Simulation summary

HSE06 hybrid DFT run on anatase TiO2 (I41/amd, #141) finished: calculated band gap = 3.6 eV [expt.: band gap 3.25 eV (anatase)]
WC run on cubic perovskite ZrBaO3 finished: bulk modulus = 160 GPa
GGA-PBE run on CsScF4 (I-4m2), (100) surface, 12.2 Å film finished: ionization potential = 7.7 eV
GGA-PBE run on ZnMgH3F (Cm, #8) finished: energy of formation = -0.7 eV per atom
rSCAN run on Sn2Si3Ge5 (Cm) finished: hole mass (harmonic mean over directions) = 0.064 m_e
GGA-PBEsol run on (1 1 0) zinc blende CdTe surface (F-43m, #216), 11.5 Å slab finished: mean distance to the nearest neighbour = 2.774 Å, distance between the film's outermost nuclei = 9.590 Å, shortest distance between two atoms = 2.754 Å
GGA-PBEsol run on (11-20) LiNbO3-type TaLiO3 surface, 10.3 Å slab finished: ionization potential = 6.8 eV
HSE06 hybrid DFT run on Cu2O (Pn-3m) finished: calculated band gap = 1.9 eV [expt.: band gap 2.2 eV (direct)]
HSE06@PBE run on Bi2Te3 (R-3m), sheet, 2 layers finished: calculated band gap = 0.8 eV [expt.: Bi2Te3 (R-3m): band gap 0.5 eV (film, 1 layer, In situ ARPES)]
r2SCAN meta-GGA run on GaInAs2 (Amm2, #38) finished: mean electron mass = 0.03 electron masses
r2SCAN meta-GGA run on PbGeAs2 (Cm, #8) (remark: doubtful: it includes the strain energy of another functional's geometry) finished: energy of formation = 0.1 eV per atom
GGA-PBEsol run on Pd2Pt (P-3m1, #164) finished: lattice constant a = 2.744 Å, lattice constant c = 6.745 Å